With r2SCAN, we obtain for the (001) surface of Ta2TiC3 (I4/mmm) (13.2 Å film) a WF of 3.46 eV.
With optB88-vdW, we obtain for a (110) slab of MgLaAuAl intermetallic (F-43m, #216) (7.6 Å film) a WF of 3.74 eV.
With PBEsol, we obtain for a (11-20) slab of chromium zinc telluride CrZnTe2 (R-3m, #166) (7.9 Å film) (remark: not the ground state) a WF of 4.28 eV.
With r2SCAN, we obtain for the (0001) surface of hcp Cu (P63/mmc) (6.2 Å film) a WF of 4.79 eV. In the lab, Cu (phase not stated) shows a work function of 4.48 eV (approximate, surface state affects value, photoelectric threshold).
Calculations on a (11-20)-oriented AlB2-type CaGa2 surface (P6/mmm, #191) (6.5 Å film) with PBEsol yield a WF of 3.94 eV.
With r2SCAN, we obtain for a (010) slab of ruthenium arsenide RuAs4 (P2_1/c, #14) (7.6 Å film) a WF of 4.83 eV.
Calculations on a (10-10)-oriented hcp yttrium surface (P6_3/mmc, #194) (12.5 Å film) with PBEsol yield a WF of 3.36 eV. In the lab, Y (P63/mmc) shows a work function of 3.1 eV (photoelectric measurement).
Calculations on a (001)-oriented rock salt thorium mononitride surface (12.8 Å film) with r2SCAN+rVV10 yield a WF of 2.42 eV. In the lab, ThN (Fm-3m) shows a work function of 3.1 eV.
Calculations on the (110) surface of β-LiPb (Pm-3m) (7.4 Å film) with PBEsol yield a WF of 3.96 eV.
Calculations on a (010) slab of TiW intermetallic (Cmmm, #65) (6.8 Å film) with WC yield a WF of 4.78 eV.
With PW91, we obtain for a (010)-oriented film of titanium niobium oxide TiNbO4 (about 10 Å thick ({110} on the underlying tetragonal axes), with Se for the outermost O) a WF of 4.60 eV.
With PBE, we obtain for a (10-10) slab of LaPd2Zn intermetallic (P6_3/mmc, #194) (3.8 Å film) a WF of 3.09 eV.
Calculations on Ge substituting for Ga in a sheet of GaS (1 in 18) with PBEsol yield a WF of 4.23 eV.
Calculations on a (11-20) slab of molybdenum chromium nitride Mo3CrN4 (P-6m2, #187) (4.2 Å film) with r2SCAN (remark: doubtful) yield a WF of 4.07 eV.
With PBEsol, we obtain for a (111) slab of manganese germanide Mn3Ge (Pm-3m, #221) (8.3 Å film) a WF of 4.69 eV.
Calculations on the (100) surface of PdSn (Pnma) (12.3 Å film) with SCAN yield a WF of 4.47 eV.
With r2SCAN, we obtain for a (010) slab of niobium tungsten vanadium oxide Nb2WVO8 (Cmm2, #35) (3.4 Å film) (remark: not the ground state) a WF of 4.80 eV.
With r2SCAN+rVV10, we obtain for a (010) slab of ruthenium nickel nitride RuNi3N (C2/m, #12) (5.9 Å film) a WF of 4.95 eV.
With LDA, we obtain for a (100) slab of hafnium vanadium oxide HfVO4 (Cmmm, #65) (9.8 Å film) a WF of 6.42 eV.
With LDA, we obtain for antimony replacing sulfur in a sheet of germanium monosulfide (12.5% Sb) a WF of 4.89 eV.
With PBE, we obtain for a (111)-oriented film of Au3Cu intermetallic (about 9 Å thick, with Mg for the outermost Au) a WF of 4.14 eV.
With r2SCAN, we obtain for a (100) slab of hafnium zirconium nitride HfZrN (Cmmm, #65) (7.5 Å film) a WF of 3.57 eV.
With PBEsol, we obtain for a (11-20) slab of indium gallium telluride InGaTe2 (R-3m, #166) (8.4 Å film) a WF of 4.60 eV.
Calculations on a (010) slab of palladium nickel silicide PdNiSi2 (Pmn2_1, #31) (10.7 Å film) with WC yield a WF of 4.71 eV.